Simulation summary

CrAlHfN3 [I4mm] / BLYP / formation energy from the elements -1.27 eV per atom
Na9Ga4 [Cmcm], -3% isotropic strain within the (001) plane / DFT (r2SCAN) / mean density of states in a window of roughly ±0.4 eV centred on EF 0.407 states/eV per atom / average in-plane stress (tensile positive) -1.585 GPa
Ba4CaSn5O15 [P4/mmm] / rigid-ion Morse (force field) / C44 90.31 GPa / Poisson's ratio (Hill) 0.255 / longitudinal wave velocity of the polycrystalline aggregate 6.349 km s⁻¹ / aggregate shear-wave velocity VS 3.642 km s⁻¹ / Debye temperature from elastic constants 501.9 K
MoAl5 [P6322], uniaxially strained by +1% along [0001] / PET-OMat-S (machine-learned potential) / atomic volume 15.4 Å3/atom; vs observed: unstrained MoAl5 (P6322): volume = 15.43 Å³/atom (diffraction)
MnVAsSb [P3m1] / DFT (r2SCAN) / total magnetic moment per atom 1.11 μB/atom
Mg2CuGeO4 [Cm], uniaxially strained by -1.5% along [001] / rev-vdW-DF2 / computed band gap 0.00 eV
Mn3Rh2Al3 [P-6m2] / SevenNet-0 (machine-learned potential) (remark: without LO-TO splitting) / highest-frequency Γ mode without LO–TO splitting 352 cm^-1
B20 CoGe [P213] / LAK (remark: doubtful: it includes the strain energy of another functional's geometry) / formation energy from the elements 0.16 eV per atom